Calculated properties

BaPt3 (space group R-3m), -3% uniaxial strain along [11-20] by MACE-MPA-0 (machine-learned potential) => average volume per atom 24.7 Å^3/atom
ZnMn3Te4 (space group R3m) by PBEsol (remark: not the ground state) => average volume per atom 29.9 Å^3/atom
BeZn3S4 (space group R3m), +1.6% uniaxial strain along [1-100] by PBEsol => average volume per atom 18.1 Å^3/atom
monoclinic indium telluride (InTe) (space group Cm, No. 8) by r2SCAN+D3(BJ) => average volume per atom 35.9 Å^3/atom [expt.: InTe (Fm-3m): volume = 29.22 Å³/atom (diffraction)]
L12 CrPt3 (space group Pm-3m), +0.75% biaxial strain in the (001) plane by PET-OMat-S (machine-learned potential) => average volume per atom 15.0 Å^3/atom [expt.: unstrained CrPt3 (Pm-3m): volume = 14.52 Å³/atom (diffraction)]
MgHgSn2P4 (space group I-4), +1.6% uniaxial strain along [001] by PBEsol => average volume per atom 25.0 Å^3/atom
trigonal K4SeSO6 (space group P3m1, No. 156), -1% biaxial strain in the (0001) plane by PBEsol => average volume per atom 18.2 Å^3/atom
orthorhombic tantalum molybdenum boride (TaMoB2) (space group Amm2, No. 38) by PET-OMAD-S (machine-learned potential) => average volume per atom 10.6 Å^3/atom
tetragonal ordered Mg0.5Cd0.5S (space group P-4m2, No. 115), -2.4% biaxial strain in the (001) plane by r²SCAN => average volume per atom 23.6 Å^3/atom
orthorhombic Ti4LiCu intermetallic (space group Cmmm, No. 65) by r²SCAN => average volume per atom 15.7 Å^3/atom
Be5STe4 (space group Imm2) by PBEsol => average volume per atom 20.3 Å^3/atom
Rb2SnHg2Te4 (space group C2/m) by r²SCAN => average volume per atom 36.8 Å^3/atom
rhombohedral barium zinc germanide (Ba2ZnGe) (space group R3m, No. 160) by optB86b-vdW => average volume per atom 36.7 Å^3/atom
B2 TiCo, +3% biaxial strain in the (110) plane by r²SCAN => average volume per atom 13.8 Å^3/atom
monoclinic ZrSnSe2Te2 (space group Pm, No. 6) by rVV10 => average volume per atom 30.3 Å^3/atom
tetragonal iron aluminum gallium silicide (Fe6AlGaSi4) (space group I4/mmm, No. 139) by AM05 => average volume per atom 10.5 Å^3/atom
monoclinic MgAs2O6 (space group C2/m, No. 12) by rMS-RPBEl => average volume per atom 13.4 Å^3/atom
monoclinic Na2ThBrCl5 (space group Cm, No. 8) by PET-OMat-S+D3(BJ) (machine-learned potential) => average volume per atom 29.1 Å^3/atom
trigonal Pb2HgSSe2 (space group P3m1, No. 156) by LDA => average volume per atom 32.5 Å^3/atom
monoclinic PbSnSSe (space group P2/m, No. 10), -0.8% biaxial strain in the (010) plane by PBEsol => average volume per atom 25.7 Å^3/atom
trigonal ordered ZnS0.8Te0.2 (space group P3m1, No. 156), -1% uniaxial strain along [1-100] by HSE12s => average volume per atom 21.6 Å^3/atom
monoclinic lutetium tantalum sulfide (LuTaS4) (space group P2/c, No. 13) by HSE03 => average volume per atom 21.2 Å^3/atom
monoclinic mercury zinc telluride (HgZn2Te3) (space group C2, No. 5) by Stillinger-Weber (force field) (remark: doubtful) => average volume per atom 28.3 Å^3/atom
cubic MnIr7 intermetallic (space group Fm-3m, No. 225) by optB86b-vdW (remark: not the ground state) => average volume per atom 14.1 Å^3/atom
TiN (space group P-62m) by SevenNet-0 (machine-learned potential) => average volume per atom 10.5 Å^3/atom [expt.: TiN (Fm-3m): volume = 9.49 Å³/atom (diffraction)]
monoclinic MoTiSiGe3 (space group C2, No. 5) by PET-OMAD-S (machine-learned potential) => average volume per atom 14.7 Å^3/atom
orthorhombic CuNi3 intermetallic (space group Fmmm, No. 69) by r²SCAN => average volume per atom 10.7 Å^3/atom
ZnSiAs2 (space group R3m), -1% biaxial strain in the (11-20) plane by r²SCAN => average volume per atom 21.5 Å^3/atom
CdZn3SeTe3 (space group R3m) by PET-OMAD-S (machine-learned potential) => average volume per atom 28.0 Å^3/atom
rhombohedral Zr2VMo2 intermetallic (space group R-3m, No. 166) by SCAN+rVV10 => average volume per atom 17.3 Å^3/atom
orthorhombic W2IrRu intermetallic (space group Cmmm, No. 65) by PET-MAD-S 1.6 (machine-learned potential) => average volume per atom 14.9 Å^3/atom
Ag2RhCu (space group P4mm) by MS1 => average volume per atom 14.7 Å^3/atom